A neutral Zn-site vacancy (VZn) (3-fold site) in rhombohedral BrPZn$_{2}$ (R3m, rhombohedral) (28-atom supercell) was studied in DFT-PBEsol, where its average outward movement of the atoms coordinating the defect site equals -0.230 Å and its largest atomic shift in the host crystal equals 0.232 Å.
As measured, Mo (Im-3m) has a mean surface energy of 3 J/m². The (110) surface of Mo (Im-3m) (8.8 Å film) was studied in PET-OMat-S (machine-learned potential), where its surface energy γ equals 2.8 J/m^2.
Within MACE-MPA-0 (machine-learned potential), the (110) surface of Ge (Ia-3) (9.8 Å film, hydrogen-capped) is found to have an E$_{surf}$ with the bulk solid and H$_{2}$ molecules as reference states of 0.233 J/m^2.
A Te-for-I substitution (TeI) in tetragonal ISe$_{8}$Ta$_{2}$ (I422, tetragonal) (1/4 substitution) was studied in DFT-PBE (remark: doubtful: it includes the strain energy of another functional's geometry), where its substitution energy E$_{sub}$ equals 1.4 eV.
When bulk SiO2 (P42/mnm) is measured, the optical gap is 8.75 eV (single crystal, 290 K, optical absorption threshold). Within HSE06@PBE, the (110) surface of tetragonal silicon dioxide (SiO$_{2}$) (I$\bar{4}$, tetragonal) (18.8 Å thin film) is found to have a computed direct band gap of 5.630 eV.
the orthorhombic NbPt$_{2}$ (010) surface (Immm, orthorhombic) (5.9 Å thin film) was studied in DFT-PBEsol, where its density of states N(E) averaged over approximately E$_{F}$ ± 0.2 eV equals 1.120 states/eV per atom.
In experiments on MnBi (P63/mmc), the band gap is 0 eV (low-temperature phase, NiAs type, metallic, no gap). Within DFT-PBEsol, MnBi (P63/mmc) is found to have a computed E$_{g}$ of 0.0 eV.
trigonal C$_{6}$Si$_{5}$Sn (P31m, trigonal) was studied in SevenNet-l3i5 (machine-learned potential) (remark: without LO-TO splitting), where its highest optical phonon frequency at Γ equals 791 cm^-1.
A La-for-Th substitution (LaTh) in cubic Pt$_{2}$Th (Fd$\bar{3}$m, cubic) (1/8 substitution) was studied in DFT-r2SCAN, where its density of states N(E) averaged over approximately E$_{F}$ ± 0.4 eV equals 0.683 states/eV per atom.
Within SevenNet-l3i5 (machine-learned potential), cubic ordered Al$_{0.75}$Ga$_{0.25}$Sb (P$\bar{4}$3m, cubic) is found to have a maximum zone-centre phonon frequency ω$_{max}$ of the modelled cell of 273.4 cm^-1 and a ΔE$_{mix}$ vs. F$\bar{4}$3m GaSb and F$\bar{4}$3m AlSb of 0.298 meV/atom.
A neutral P-site vacancy (VP) in cubic ordered InAs$_{0.25}$P$_{0.75}$ (P$\bar{4}$3m, cubic) (relative to the pure elements, supercell of 32 atoms) was studied in DFT-r2SCAN, where its E$_{form}$ equals 2.8 eV.
the orthorhombic NiPd (001) surface (Pmmn, orthorhombic) (10.8 Å thin film) was studied in vdW-DF-cx, where its density of states N(E) averaged over approximately E$_{F}$ ± 0.2 eV equals 1.756 states/eV per atom, its spin polarization around the Fermi energy equals -80.03 % and its largest local spin magnetic moment μ$_{spin}$ equals 0.842 μ_B.